Simulation summary

[PBEsol] HfW2Mo3N6 in P-3m1: unit-cell edge length a = 2.860 angstrom, unit-cell parameter c = 17.15 angstrom, mass density = 12.55 g cm⁻³, average nearest-neighbor distance = 2.170 angstrom, shortest bond length from Mo to its first coordination sphere = 2.158 angstrom, maximum first-shell Mo–neighbour separation r_max = 2.195 angstrom
[PBE+D3(BJ)] AuI in P42/ncm, +3% biaxial strain in the (001) plane: lowest q = 0 optical phonon frequency ν_opt (minus sign if imaginary) = 20.50 cm⁻¹, orientationally averaged electronic relative permittivity ε_r,∞ = 6.967, polarization-averaged long-wavelength refractive index = 2.639
[PBEsol] CdZnSeS in I212121: enthalpy of formation = -0.6 eV/atom
[PBEsol] lutetium orthotantalate (LuTaO4) in Pmn2_1, in the ScTaO4 lattice: electron band mass = 1.01 m₀
[LDA] SnPtSe4 in P2/c, under uniaxial strain of -2.4% in the [010] direction, other dimensions fixed: calculated VBM–CBM gap = 0.0 eV
[PET-MAD-S 1.6 (machine-learned potential)] AuCu3-type ScIn3 in Pm-3m, ε_biax = -1% in the (001) plane: strain energy per atom = 1.235 meV atom⁻¹, mean biaxial stress (tension positive) = -0.884 GPa
[PBEsol] LuVCd in I4mm (remark: not the ground state): net magnetization = 1.1 μB per atom
[PET-OMat-S (machine-learned potential)] alpha-caustic soda in Cmcm, ε_biax = +4.5% in the (001) plane: atomic volume = 12 Å³/atom; vs observed: unstrained NaOH (P21/m): volume = 10.98 Å³/atom (diffraction)
[PBEsol] Li8GeO6 in R-3, ε_biax = +0.8% in the (0001) plane (remark: doubtful): directional harmonic mean hole mass ⟨1/m_h*⟩⁻¹ = 1.374 m₀
[PET-OMat-S (machine-learned potential)] SnSi2 in Cm, +3.6% uniaxial deformation along [100]: atomic volume = 26 Å³/atom
[LAK] silicon(IV) oxide (SiO2) in I4_1/amd (remark: doubtful: it includes the strain energy of another functional's geometry): ΔE relative to I4/mmm = 255.1 meV atom⁻¹
[GW (G₀W₀@PBE)] BeO in F-43m, -1.6% biaxial strain in the (111) plane: calculated lowest direct bandgap = 10.36 eV; vs observed: unstrained BeO (bromellite, P63mc): band gap = 10.2 eV
[PBEsol] Ag2CuAl in P3m1, +1.6% uniaxial deformation along [11-20] (remark: doubtful): mean Fermi velocity ⟨v_F⟩ = 9.123 10⁵ m/s
[LDA (VWN)] bcc metallic silver (remark: doubtful: it includes the strain energy of another functional's geometry): ΔE relative to R-3m = 30.46 meV atom⁻¹
[PET-MAD-S 1.6 (machine-learned potential)] AuBeSb in P6_3mc (remark: without LO-TO splitting): top zone-centre optical mode = 442 cm⁻¹
[HSE06@PBE] defect chalcopyrite CdGa2Te4 in I-4: calculated lowest direct bandgap = 1.664 eV
[rev-vdW-DF2] ordered ZrS1.5Se0.5 in P3m1: directional harmonic mean hole mass ⟨1/m_h*⟩⁻¹ = 0.305 m₀
[GW (G₀W₀@PBE)] MgGeSSe in R3m: calculated VBM–CBM gap = 1.4 eV
[PBEsol] In4GaP4As in Cm, +2% biaxial strain in the (001) plane, other dimensions held (remark: doubtful: the gap is so narrow that the bands may be inverted): directional harmonic mean hole mass ⟨1/m_h*⟩⁻¹ = 0.062 m₀
[MACE-MPA-0 (machine-learned potential)] Zr3C in R-3c (remark: without LO-TO splitting): top zone-centre optical mode = 458 cm⁻¹
[SevenNet-0 (machine-learned potential)] CuSn in P6/mmm, +1.2% biaxial strain in the (0001) plane: atomic volume = 20 Å³/atom; vs observed: unstrained CuSn (P63/mmc): volume = 19.33 Å³/atom (diffraction)
[PET-OMAD-S (machine-learned potential)] ordered Ga0.25Al0.75N in Cm: atomic volume = 11 Å³/atom
[r²SCAN+D3(BJ)] Nb2Mo2S5Se3 in P3m1, ε_biax = +0.8% in the (0001) plane: calculated VBM–CBM gap = 0.0 eV
[PBE] CdZnO2 in Pmc21, +1.5% uniaxial strain along [100]: strain energy per atom = 0.785 meV atom⁻¹, axial stress under uniaxial loading (tensile positive) = 1.222 GPa
[PBEsol] orthorhombic dicalcium silicide, [100], [010] shear strain component = +3.6%: strain energy per atom = 3.877 meV atom⁻¹, stress in shear = 1.298 GPa
[PBE] CoPtSSe in P-6m2 (remark: not the ground state): near-E_F spin polarization = -18.15 %
[r2SCAN] Sc4AlGaN6 in C2/m: directional harmonic mean hole mass ⟨1/m_h*⟩⁻¹ = 0.453 m₀
[PBEsol] CsAgO in I4/mmm, initial space group I-4m2: atomic volume = 26 Å³/atom; vs observed: volume = 26.96 Å³/atom (diffraction)
[PBE] TiWO5 in Amm2, -1.5% biaxial strain in the (100) plane: maximum first-shell W–neighbour separation r_max = 2.015 angstrom, perpendicular strain ε_⊥ along the (100) normal = 0.189 %
[PBEsol] Ga2S2Te in I41md, at 1 GPa: ΔV/V_0 = -3.377 %
[PBE] HfTa in Cmmm: electronic DOS in a window of about ±0.4 eV centered on the Fermi energy = 1.573 states/eV per atom
[PBEsol] ordered Hg0.5Zn0.5O in P3m1: atomic volume = 14 Å³/atom